| Crystal | Space group | System | Method | Remark | Result | experimental value |
|---|---|---|---|---|---|---|
| LiNO3 | R-3c | +2.25% uniaxial strain along [11-20] | HSE06@PBE | - | calculated E_gap 5.21 eV | - |
| GeZnO2 | P3m1, #156 | - | PBEsol | doubtful | lattice parameter c 19.05 Å; mean bond length between the Ge site and its 4 nearest neighbours 2.284 Å | - |
| BiSb3SeTe5 | R3m, #160 | under uniaxial strain of +1.5% in the [1-100] direction | PBE+D3(BJ) | - | atomic volume 31.2 A^3/atom | - |
| NbTaN2 | P3m1, #156 | - | PET-OMat-S (machine-learned potential) | without LO-TO splitting | highest phonon wavenumber at q = 0 (without LO–TO splitting) 673 cm⁻¹ | - |
| beta-AlNi | - | under uniaxial strain of +1.2% in the [001] direction | MACE-MPA-0 (machine-learned potential) | - | atomic volume 12.0 A^3/atom | unstrained AlNi (Pm-3m): volume = 11.96 Å³/atom (diffraction) |
| GePb3C3Sn | Pmm2, #25 | - | PBEsol | - | N(E) within ~0.2 eV of E_F 0.177 states/eV per atom | - |
| Zn4MgO5 | I-4m2, #119 | (110)-plane biaxial strain: +1% | MACE-MPA-0 (machine-learned potential) | - | atomic volume 12.4 A^3/atom | - |
| FeVP | F-43m, #216 | - | AM05 | - | ΔH_f -0.79 eV per atom | - |
| NiAs-type MoN | P63/mmc | +1.5% biaxial strain in the (0001) plane | PBE | - | atomic volume 10.3 A^3/atom | unstrained MoN (P63mc): volume = 10.01 Å³/atom (diffraction) |
| Sn2CuAu | Pnnm, #58 | under uniaxial strain of +1% in the [010] direction | PBE | - | N(E) within ~0.2 eV of E_F 0.340 states/eV per atom; elastic strain energy 0.251 meV atom⁻¹; uniaxial normal stress (compression negative) 0.403 GPa | - |
| Al2GaN3 | P3m1, #156 | (0001)-plane biaxial strain: +3% | GLLB-SC | - | calculated smallest direct gap 4.075 eV | Al2GaN3 (alloy, P63mc): band gap = 4.87 eV (film, optical transmittance and reflectance) |
| MoMgSr2O6 | I4/m, #87 | under uniaxial strain of +1.2% in the [100] direction | HSEsol | - | calculated E_gap 3.52 eV | unstrained MoMgSr2O6 (I4/m): band gap = 2.7 eV (powder, diffuse reflectance) |